At the r²SCAN level, Zr6CSb (R-3) shows an E$_{form}$ of -0.49 eV/atom.
At the HSE06+D3(BJ) level, C$_{18}$H$_{4}$Cl$_{4}$As$_{4}$S$_{4}$ (P$\bar{1}$) (uniaxial strain ∥ [001]: +3%) shows a calculated band gap E$_{g}$ of 1.43 eV.
At the GGA-PBEsol level, CeNi (Cmcm) (-0.5% uniaxial strain along [010]) shows a calculated band gap E$_{g}$ of 0.00 eV. Experimentally, unstrained CeNi (Cmcm) has a band gap of 0 eV (a metal, no gap).
According to DD-r²SCANH, ClGaH$_{4}$Na$_{2}$O$_{4}$ (P4/nmm) has a calculated band gap E$_{g}$ of 8.53 eV.
At the r²SCAN level, I$_{4}$K$_{2}$Mg (Cmmm) shows a conduction-band effective mass of 0.40 mₑ.
According to HSE06+D3(BJ), InBiSb2S3Te3 (Pm) (remark: doubtful) has a strong optical absorption onset E$_{onset}$ at 10 μm⁻¹ of 1.435 eV.
At the PET-OMat-S (machine-learned potential) level, Cu$_{3}$SbTe$_{4}$ (I$\bar{4}$2m) shows a B$_{0}$ of 50 GPa.
According to HSE06+D3, AgCNO (P2$_{1}$/m) has an average volume per atom of 16.0 Å^3/atom. In the lab, it shows a volume of 14.89 Å³/atom (diffraction).
According to GGA-PBEsol, Mn4GeTe5 (R-3m) (remark: not the ground state) has a lowest zone-center optical phonon frequency (negative if imaginary) of 46.52 cm-1.
At the r²SCAN level, Al$_{2}$BaLaO$_{6}$ (P4/mmm) shows an E$_{form}$ of -3.25 eV/atom.
At the GGA-PBEsol level, Mo6SnSi (P4/mmm) shows a density of states within about 0.2 eV of the Fermi energy of 0.801 states/eV per atom, a Hill shear modulus of 58.31 GPa, an E$_{Hill}$ of 161.8 GPa, an elastic stiffness c11 of 318.8 GPa, an elastic stiffness c12 of 198.4 GPa and an elastic stiffness c13 of 204.6 GPa.
According to LDA, Ag$_{5}$Al$_{7}$ (Amm2) has a density of states within about 0.4 eV of the Fermi energy of 0.296 states/eV per atom.
According to revTPSS, CoSi2 (Pnnm) has a density of states within about 0.2 eV of the Fermi energy of 0.378 states/eV per atom.
At the PET-OMat-S (machine-learned potential) level, Cd$_{2}$Fe$_{3}$Ge (R$\bar{3}$m) shows an average volume per atom of 15.2 Å^3/atom.
According to HSE, Mn$_{8}$Sn (I4/mmm) (uniaxial strain ∥ [001]: +1%) has a density of states within about 0.2 eV of the Fermi energy of 0.469 states/eV per atom, a ΔE vs. the undeformed cell of 0.748 meV/atom and a uniaxial normal stress (compression negative) of 2.172 GPa.
At the GGA-PBEsol level, As$_{7}$B$_{2}$GaIn$_{4}$ (Imm2) shows an average volume per atom of 22.5 Å^3/atom.